At the PBEsol level, trigonal Rh2Ni [P-3m1] (remark: without LO-TO splitting) shows a maximum zone-center phonon frequency (no LO-TO splitting) of 268 cm-1.
At the r2SCAN level, orthorhombic GaB2As3 [Imm2] (under biaxial strain of +1% in the (001) plane) (remark: without LO-TO splitting) shows a maximum zone-center phonon frequency (no LO-TO splitting) of 637 cm-1.
At the r2SCAN level, SnGe [P63mc] (remark: without LO-TO splitting) shows a maximum zone-center phonon frequency (no LO-TO splitting) of 238 cm-1.
According to PBE, In3P2As [P3m1] (remark: without LO-TO splitting) has a maximum zone-center phonon frequency (no LO-TO splitting) of 307 cm-1.
At the PET-OMat-S (machine-learned potential) level, TiSiC2 [P3m1] (remark: without LO-TO splitting) shows a maximum zone-center phonon frequency (no LO-TO splitting) of 728 cm-1.
According to PW91, titanium mononitride (TiN) (remark: without LO-TO splitting) has a maximum zone-center phonon frequency (no LO-TO splitting) of 505 cm-1.
According to PET-OMat-S (machine-learned potential), hexagonal Al3V3N8 [P-6] (remark: without LO-TO splitting) has a maximum zone-center phonon frequency (no LO-TO splitting) of 915 cm-1.
At the SevenNet-0 (machine-learned potential) level, B2 AuZn (-3.6% biaxial (001) strain at constant perpendicular cell length) (remark: without LO-TO splitting) shows a maximum zone-center phonon frequency (no LO-TO splitting) of 140 cm-1.
According to GFN1-xTB (tight binding), rock salt vanadium monocarbide [Fm-3m] (remark: without LO-TO splitting) has a maximum zone-center phonon frequency (no LO-TO splitting) of 429 cm-1.
At the PET-OMat-S (machine-learned potential) level, orthorhombic Au4CoIn2Sn [Pmm2] (remark: without LO-TO splitting) shows a maximum zone-center phonon frequency (no LO-TO splitting) of 158 cm-1.
At the PBE level, HfOs [Pm-3m] (+1% biaxial strain in the (111) plane) (remark: without LO-TO splitting) shows a maximum zone-center phonon frequency (no LO-TO splitting) of 152 cm-1.
At the PBEsol level, monoclinic Ge2Si [C2/m] (under biaxial strain of +0.5% in the (001) plane) (remark: without LO-TO splitting) shows a maximum zone-center phonon frequency (no LO-TO splitting) of 456 cm-1.
At the GFN1-xTB (tight binding) level, 2H-elemental silver (remark: without LO-TO splitting) shows a maximum zone-center phonon frequency (no LO-TO splitting) of 161 cm-1.
At the PET-OMat-S (machine-learned potential) level, hexagonal RuCuAl6 [P-6m2] (remark: without LO-TO splitting) shows a maximum zone-center phonon frequency (no LO-TO splitting) of 371 cm-1.
According to BLYP, rock salt hafnium mononitride (remark: without LO-TO splitting) has a maximum zone-center phonon frequency (no LO-TO splitting) of 450 cm-1.
At the PBE level, a sheet of TiS2 (remark: without LO-TO splitting) shows a maximum zone-center phonon frequency (no LO-TO splitting) of 375 cm-1.
According to PET-OMat-S (machine-learned potential), Ni6CSi2 [P-62m] (remark: without LO-TO splitting) has a maximum zone-center phonon frequency (no LO-TO splitting) of 512 cm-1.
At the PET-OMat-S (machine-learned potential) level, cubic EuZn3 [Fm-3m] (remark: without LO-TO splitting) shows a maximum zone-center phonon frequency (no LO-TO splitting) of 154 cm-1.
At the Tersoff (force field) level, 4H-germanium [P63/mmc] (under biaxial strain of +2.25% in the (10-10) plane) (remark: without LO-TO splitting) shows a maximum zone-center phonon frequency (no LO-TO splitting) of 324 cm-1. In experiments on Ge (Fd-3m), the highest zone-centre phonon is 300 cm⁻¹ (at room temperature, by Raman spectroscopy, on intrinsic Ge).
According to GFN1-xTB (tight binding), GeSi3 [R3m] (remark: without LO-TO splitting) has a maximum zone-center phonon frequency (no LO-TO splitting) of 443 cm-1. In the lab, Si0.75Ge0.25 (diamond-type random alloy, Fd-3m) shows a highest zone-centre phonon of 502 cm⁻¹ (film, 300 K, Raman scattering).
According to PET-OMAD-S (machine-learned potential), trigonal Hf4Ta2CN5 [P-3m1] (remark: without LO-TO splitting) has a maximum zone-center phonon frequency (no LO-TO splitting) of 682 cm-1.
According to PBE, rhombohedral GaInAsSb [R3m] (remark: without LO-TO splitting) has a maximum zone-center phonon frequency (no LO-TO splitting) of 229 cm-1.
At the PET-OMAD-S (machine-learned potential) level, Ge3C [P3m1] (remark: without LO-TO splitting) shows a maximum zone-center phonon frequency (no LO-TO splitting) of 648 cm-1.
According to MACE-MPA-0 (machine-learned potential), a sheet of MgI2 (+0.8% uniaxial strain in its plane, at right angles to a shortest lattice vector) (remark: without LO-TO splitting) has a maximum zone-center phonon frequency (no LO-TO splitting) of 295 cm-1.